{"formula": "trigonal NbHfSTe₃", "sg": "P3m1, no. 156", "xc": "rev-vdW-DF2", "density of states within about 0.2 eV of the Fermi level [states/eV per atom]": 0.643}
{"formula": "hcp cobalt metal", "sg": "P6₃/mmc, no. 194", "case": "(0001) in-plane biaxial strain of +1.2%", "xc": "PBEsol", "density of states within about 0.2 eV of the Fermi level [states/eV per atom]": 0.854, "spin polarisation near the Fermi level [%]": -62.39, "largest spin moment on one atom [μB]": 1.597, "energy relative to the unstrained cell [meV/atom]": 4.311, "mean in-plane stress, positive in tension [GPa]": 5.805, "expt.": "unstrained Co (P63/mmc): ordered moment 1.71 μB (powder, for Co)"}
{"formula": "fcc Ir", "sg": "Fm-3m", "xc": "PBE", "density of states within about 0.2 eV of the Fermi level [states/eV per atom]": 0.949, "mean Fermi velocity [10⁵ m/s]": 7.678}
{"formula": "orthorhombic VSeClBr", "sg": "Imm2, no. 44", "xc": "PBE+D3(BJ)", "density of states within about 0.2 eV of the Fermi level [states/eV per atom]": 0.637, "mean Fermi velocity [10⁵ m/s]": 1.502, "spin polarisation near the Fermi level [%]": 88.90, "largest spin moment on one atom [μB]": 1.419}